Computed values

- matlockite (PbFCl): HSE06@PBE theoretical energy gap 4.48 eV [experimental value: band gap 5.2 eV (single crystal, reflection spectroscopy)]
- Mg2Al5 in I4/mmm, in the unit cell of In2Al5: PBEsol nearest-neighbor distance averaged over all atoms 2.923 angstrom, average distance from the Mg site to its 12 nearest neighbors 3.059 angstrom
- MgZnAs2O7 in C2: MACE-MPA-0 (machine-learned potential) formation energy from the elements -1.73 eV atom⁻¹
- Si7Ge in P-43m, +2.4% biaxial strain in the (001) plane, other dimensions held: GW (G0W0 from PBE) theoretical energy gap 0.80 eV
- ZrSnS2Se2 in P3m1: PBE0 theoretical energy gap 1.81 eV
- InGaS2 in P-6m2: r²SCAN+rVV10 theoretical energy gap 1.53 eV
- Cr3Ga in Pm-3n: PBEsol wavenumber of the lowest-lying optical phonon at the Brillouin zone centre (negative if imaginary) 146.3 cm-1
- BaSr2Ti3O9 in P-3m1, +2.25% (0001) biaxial strain, out-of-plane dimension fixed: r²SCAN E(ε) − E(0) 15.96 meV atom⁻¹, average in-plane normal stress (+ tensile, − compressive) 9.243 GPa
- NaLaPb2O6 in I-42m, in the unit cell of NaLaSn2O6: rev-vdW-DF2 theoretical energy gap 0.39 eV
- 2H-GaAs: LDA bulk modulus B 73 GPa [experimental value: GaAs (cubic, F-43m): bulk modulus 75 GPa]
- Ga2Al2SnO8 in C2/m: PBEsol (remark: doubtful) reciprocal of the direction-averaged inverse hole effective mass 3.307 m_0
- ZnO in F-43m: PBE+D3(BJ) Voigt–Reuss–Hill shear modulus 37.62 GPa, Hill Young's modulus EH 103.5 GPa, ΔE relative to the WZ phase 6.41 meV atom⁻¹ [experimental value: ZnO (P63mc): Young's modulus 125 GPa (polycrystal, 298 K); ZnO (hexagonal, P63mc): shear modulus 45 GPa (polycrystal, 293 K)]
- Sr2SnTiO6 in Pmm2: r²SCAN V/N 12.8 Å³ per atom
- AsAlNSb in R3m, in the unit cell of InAlNSb: PBEsol electronic DOS in a window of about ±0.2 eV centered on the Fermi energy 0.442 states/eV per atom, Fermi-surface average of vF 6.417 10⁵ m/s, orientationally averaged unscreened plasma frequency 4.978 eV, intraband plasma frequency ωp (E ∥ ab) 4.853 eV, intraband plasma frequency ωp (E ∥ c) 5.219 eV, directionally averaged resistivity–mean free path product 14.11 10⁻¹⁶ Ω m²
- Tl2LiSbI6 in Fm-3m: LDA (remark: without LO-TO splitting) highest Γ-point phonon frequency 299 cm-1
- δ-TiCu in P4/mmm, +3.6% uniaxial deformation along [100]: vdW-DF-cx wavenumber of the lowest-lying optical phonon at the Brillouin zone centre (negative if imaginary) 198.9 cm-1
- Cd4S2SeTe, 2D sheet: PBEsol nearest-neighbor distance averaged over all atoms 2.678 angstrom, out-of-plane distance between the outermost atoms 3.449 angstrom, unit cell dimension a 3.841 angstrom, lattice parameter b 7.641 angstrom, mean distance between the Cd site and its first-shell neighbors 2.702 angstrom
- SiP, 2D sheet, in the unit cell of GeP: PBEsol theoretical energy gap 1.53 eV
- Na2CoSe2O8 in C2/c: PBE+U formation energy from the elements -1.51 eV atom⁻¹
- ordered HfS1.75Se0.25 in R3m: PET-OMat-S (machine-learned potential) V/N 23.6 Å³ per atom
- LaBi in Fm-3m: LDA electronic DOS in a window of about ±0.2 eV centered on the Fermi energy 0.140 states/eV per atom
- BaGaGeH in P3m1: HSE06 theoretical energy gap 0.94 eV
- tetragonal PbTiO3 in P4mm, -2% biaxial strain in the (110) plane: PET-OMat-S (machine-learned potential) (remark: doubtful: it relaxed to a cell whose proportions differ from the given one's by over 8%) V/N 13.6 Å³ per atom [experimental value: unstrained PbTiO3 (P4mm): volume 12.66 Å³/atom (90 K, diffraction)]
- Sc5Y2N7 in C2/m: MACE-MPA-0 (machine-learned potential) bulk modulus B 183 GPa